DFT results

* Sc<sub>4</sub>ZnN<sub>3</sub> (No. 194): r2SCAN meta-GGA volume 13.6 Å³ per atom
* PtFeLiO<sub>4</sub> (No. 74): r2SCAN meta-GGA volume 11.0 Å³ per atom
* IrSiSe3 (P-31m): r²SCAN+rVV10 volume 22.0 Å³ per atom
* HfOS (No. 12): r²SCAN+rVV10 volume 15.0 Å³ per atom
* OsSi<sub>7</sub> (No. 148): r2SCAN meta-GGA volume 16.1 Å³ per atom
* Bi2SeS2 (R-3m): r²SCAN+rVV10 volume 27.1 Å³ per atom
* Ir<sub>3</sub>RhS<sub>6</sub> (No. 146): HSE06 hybrid DFT volume 16.2 Å³ per atom
* NbTeCl<sub>3</sub>OF<sub>4</sub> (No. 8): r²SCAN+rVV10 volume 18.3 Å³ per atom
* ZrTeSe2 (P21/c): r²SCAN+rVV10 volume 26.5 Å³ per atom
* perovskite CuKF<sub>3</sub> (No. 140): r2SCAN meta-GGA volume 13.3 Å³ per atom [lab value: volume = 13.49 Å³/atom (diffraction)]
* Ta<sub>5</sub>Se<sub>8</sub> (No. 12): r²SCAN+rVV10 volume 21.8 Å³ per atom
* Nb<sub>3</sub>La<sub>3</sub>Ca<sub>2</sub>O<sub>14</sub> (No. 1): r2SCAN meta-GGA volume 14.0 Å³ per atom
* ZnGa2GeN4 (I-4): r2SCAN meta-GGA volume 11.4 Å³ per atom
* RhSm<sub>2</sub>Ca<sub>5</sub> (No. 63): DFT (PBEsol) volume 36.0 Å³ per atom
* HfO<sub>2</sub> (No. 62): PBE0 volume 14.2 Å³ per atom [lab value: HfO2 (P21/c): volume = 11.53 Å³/atom (diffraction)]
* BaPb3Fe2Nb2O12 (P42nm): r²SCAN+U volume 13.5 Å³ per atom
* Ra2HfO4 (Pnma): HSE06 hybrid DFT volume 20.8 Å³ per atom
* Pt<sub>2</sub>Y<sub>2</sub>O<sub>7</sub> (No. 74): HSE06 hybrid DFT volume 11.8 Å³ per atom
* AlInAg<sub>2</sub>K<sub>4</sub>As<sub>4</sub> (No. 23): r²SCAN+rVV10 volume 25.7 Å³ per atom
* Lu2SbTe (R-3m): r²SCAN+rVV10 volume 27.4 Å³ per atom
* GeS<sub>2</sub> (No. 122): r2SCAN meta-GGA volume 24.2 Å³ per atom [lab value: volume = 22.88 Å³/atom (diffraction)]
* TiOTe (No. 198): r²SCAN+U volume 16.5 Å³ per atom
* MoTiB<sub>4</sub> (No. 71): r2SCAN meta-GGA volume 8.6 Å³ per atom
* MoB<sub>2</sub> (No. 166): vdW-DF3-opt2 volume 9.5 Å³ per atom [lab value: MoB2 (P6/mmm): volume = 8.27 Å³/atom (diffraction)]